When LiPO3 (Cc) is calculated with DFT (r2SCAN), the mean atomic volume is 13.8 Å^3/atom. Experimentally, LiPO3 (P21/c) has a volume of 11.91 Å³/atom (diffraction).